DFT results

orthorhombic AsCuS (space group Pbcn)
functional: SOGGA11-X
computed band gap: 2.6 eV

orthorhombic perovskite GeMgO3
functional: HSE06
computed band gap: 5.0 eV
measured: GeMgO3 (Pbca): optical gap 5.68 eV (polycrystal, 295 K, diffuse reflectance)

rhombohedral Be2S5Zn3 (space group R3m), +1.2% strain applied along the [0001] axis
functional: PBEsol
computed band gap: 2.6 eV

orthorhombic Au3NaS2Se2Zr (space group Cmm2), same cell size and shape as NaAg3ZrSe2S2
functional: PBEsol
remark: doubtful: the gap is so narrow that the bands may be crossed or inverted
computed band gap: 0.1 eV

tetragonal Ca3HfO7Sn (space group I4mm)
functional: PBEsol
computed band gap: 3.1 eV

rhombohedral FeNTi2 (space group R-3m)
functional: LDA
computed band gap: 0.0 eV

trigonal Al4CoCu5 (space group P3m1)
functional: HSE06
computed band gap: 0.0 eV

trigonal Au4Cd3Hf2 (space group P-3m1)
functional: HSE06
computed band gap: 0.0 eV

trigonal BaMnO6Os (space group P312)
functional: HSE06
remark: doubtful: the run may have ended in a false, metastable or unconverged electronic or spin state
computed band gap: 0.0 eV

PtNi3Al4 (space group Im-3m)
functional: PBEsol+DMFT
computed band gap: 0.0 eV

tetragonal MoNb2Ti (space group P4/mmm)
functional: PBEsol+DMFT
computed band gap: 0.0 eV

monoclinic C4HfTaW2 (space group C2/m), same cell size and shape as TiW2TaC4
functional: r2SCAN
computed band gap: 0.0 eV

orthorhombic Cd5FeZr6 (space group Immm), pressurized to 4 GPa
functional: HSE06
computed band gap: 0.0 eV

orthorhombic BaCuLuTe3 (space group Cmcm)
functional: B3PW91
computed band gap: 1.7 eV

hexagonal Ga3Ge2NiSc3 (space group P-62m)
functional: HSE12s
computed band gap: 0.0 eV

monoclinic GaNbO4 (space group C2/m), +3% biaxial strain parallel to (001)
functional: GLLB-SC
computed band gap: 6.0 eV

orthorhombic AuCsMnTe2 (space group Cmme), parallel spin configuration
functional: SOGGA11
computed band gap: 0.6 eV

trigonal Ga3In5SSe7 (space group P3m1), +2.4% (0001) biaxial strain, out-of-plane dimension fixed
functional: GW (G₀W₀@PBEsol)
remark: doubtful: a single step from semilocal orbitals may not be sound here
computed band gap: 0.8 eV

monoclinic Ba2Ni3O8 (space group C2/m)
functional: B3PW91
computed band gap: 2.5 eV

NaIBr6 (space group P-1)
functional: WC
computed band gap: 1.3 eV

trigonal SSe3TaV (space group P3m1), same cell size and shape as TaSnSSe3
functional: r2SCAN+rVV10
computed band gap: 0.0 eV

hexagonal AuBiO2 (space group P63/mmc)
functional: HSE06
remark: doubtful: differences from other cells or methods may come from unequal k-meshes, smearings or other settings
computed band gap: 1.5 eV

rhombohedral PbSe4Zn3 (space group R3m)
functional: MGGAC
computed band gap: 1.0 eV

Ta2Mn2Cr3Ru (space group Pmmm), on the lattice of Mn2V2Cr3Ru
functional: PBEsol
computed band gap: 0.0 eV

monoclinic CaCr2O5 (space group P21/m)
functional: HSE06
remark: not the ground state; doubtful
computed band gap: 1.0 eV

cubic C4Cr3Nb (space group Pm-3m), -1% biaxial strain parallel to (001)
functional: PBEsol
computed band gap: 0.0 eV

rhombohedral FH4Na5 (space group R-3m), +0.5% biaxial strain parallel to (0001)
functional: DD-r2SCANH
computed band gap: 6.5 eV

rhombohedral C7Si2Ti2W3 (space group R3m), pressurized to 6 GPa
functional: BEEF-vdW
computed band gap: 0.0 eV

trigonal Bi2CN2O2 (space group P-3m1)
functional: GW (G₀W₀@r2SCAN)
computed band gap: 2.8 eV

orthorhombic Co3PdPt2 (space group Amm2), AFM, alternating (110) planes
functional: HSE06
computed band gap: 0.0 eV

tetragonal Co2HfSi2 (space group I4/mmm)
functional: HSE06
computed band gap: 0.0 eV

AgAuAl2O4 (space group P-6m2)
functional: vdW-DF-C09
computed band gap: 0.5 eV